LuRhO3 perovskite: theory against experiment

Formation energy. Calculations give -2.473 eV/atom with r2SCAN+rVV10, -2.409 eV/atom with DFT-r2SCAN and -2.321 eV/atom with DFT-HSE06. Measurements give -1180 kJ/mol, or -2.45 eV per atom (formation enthalpy, at 298 K, by a solid-electrolyte electrochemical cell).

Band gap. Calculations give 2.78 eV with DFT-HSE06, 1.37 eV with DFT-r2SCAN, 2.36 eV with G0W0 from r2SCAN, by G0W0, as the ionisation rates use it, 2.28 eV with G0W0 with spin-orbit coupling and 1.38 eV with r2SCAN+rVV10. Experiment gives 2.2 eV (perovskite, approximate).